Simulation summary

When hexagonal WVN₂ in P6̄m2 is calculated with DFT-r2SCAN, the phonon-limited resistivity at 300 K is 16.5 μΩ cm.
In experiments on unstrained Os (P63/mmc), the resistivity is 8.1 μΩ cm (polycrystal, 273 K, handbook value). We ran DFT-r2SCAN on Os in P63/mmc (-1.6% biaxial strain in the (0001) plane) and found that its phonon-limited resistivity at 300 K is 6.5 μΩ cm.